DFT results

rhombohedral Al2GaLaO6 in R3 was studied in MACE-MPA-0+D3(BJ) (machine-learned potential), where its Voigt–Reuss–Hill shear modulus equals 86.43 GPa, its E_Hill equals 225.1 GPa, its elastic tensor component C11 equals 343.6 GPa, its elastic tensor component C12 equals 144.0 GPa, its elastic tensor component C13 equals 102.1 GPa and its elastic tensor component C33 equals 327.9 GPa.
When InAs (wurtzite, P63mc) is measured, the band gap is 0.48 eV (nanostructure, 10 K, polarized photocurrent spectroscopy). Within PBE0, wurtzite InAs in P6_3mc is found to have a calculated min. direct gap of 0.771 eV.
Within PET-OMat-S (machine-learned potential), hexagonal Ni2SmSi3 in P6/mmm is found to have a lowest zone-centre optic mode frequency (negative when imaginary) of 125.7 cm^-1.
hexagonal MoN in P6_3mc (starting prototype: wurtzite) was studied in r2SCAN, where its DOS near E_F (about ±0.2 eV) equals 0.601 states/eV per atom and its average Fermi velocity equals 3.538 10⁵ m/s.
Within GLLB-SC, monoclinic Zn3Cd3STe5 in Cm (-1.5% biaxial strain in (001), no Poisson relaxation) is found to have an electron band mass of 0.12 m_e.
hexagonal PtMg2 in P6_222 (ε_biax = +1% in the (10-10) plane) was studied in WC, where its DOS near E_F (about ±0.4 eV) equals 0.341 states/eV per atom.
GdIr3 in R-3m was studied in PET-OMat-S (machine-learned potential), where its cell volume per atom equals 18.0 Å^3/atom.
orthorhombic InTl2I3 in Cmmm was studied in HSE06@PBE, where its calculated bandgap energy equals 1.35 eV.
In experiments on Ta2O5 (phase not stated), the band gap is 3.9 eV. orthorhombic Ta2O5 in Cmmm was studied in PBE, where its calculated bandgap energy equals 2.28 eV.
HfTiCSi in Pmn21 (+1.2% biaxial strain in the (001) plane) was studied in PBEsol, where its cell volume per atom equals 13.8 Å^3/atom.
Within PBEsol, orthorhombic Ga2Hg2Mn in Fmmm (remark: not the ground state) is found to have an E_form of 0.02 eV per atom.
Within GW (G0W0 from PBE), monoclinic AlB2N3 in Cm is found to have a calculated bandgap energy of 4.58 eV.
Within rev-vdW-DF2, orthorhombic MoW3S8 in Imm2 is found to have a cell volume per atom of 18.0 Å^3/atom.
Within PBE, tetragonal Al2Ga2AsSb3 in P-4m2 (remark: without LO-TO splitting) is found to have a highest phonon wavenumber at q = 0 (without LO–TO splitting) of 335 cm^-1.
orthorhombic NbTa3O10 in Pmm2 (+1.5% biaxial strain in (001), no Poisson relaxation) was studied in PBE, where its calculated bandgap energy equals 1.71 eV.
rhombohedral Ta2SSe3 in R3m (ε_biax = +1.5% in the (0001) plane) was studied in PBE+D3(BJ), where its cell volume per atom equals 21.1 Å^3/atom.
HfSnSSe3 in P3m1 was studied in PBE+D3(BJ), where its cell volume per atom equals 24.1 Å^3/atom.
Within HSE06, a sheet of GeCrTe3 is found to have a conduction band minimum below the vacuum level of 4.29 eV.
Within rev-vdW-DF2, monoclinic Pb4SSe3 in Pm (at 6 GPa) is found to have a calculated min. direct gap of 0.547 eV.
GeBiSbTe4 in I-4m2 was studied in PBE, where its E_form equals -0.03 eV per atom.
Within WC, L1₂-ordered AgPt3 is found to have a DOS near E_F (about ±0.2 eV) of 0.870 states/eV per atom.
orthorhombic NiCo8Nb2Ta in Pmm2 was studied in MACE-MPA-0 (machine-learned potential), where its cell volume per atom equals 12.2 Å^3/atom.
MgZnO2 in Pmn21 (-0.8% biaxial strain in the (001) plane) was studied in PBE, where its cell volume per atom equals 12.2 Å^3/atom.
trigonal RuCo2Si6 in P-3m1 was studied in PET-OMat-S (machine-learned potential), where its elastic tensor component C44 equals 66.34 GPa.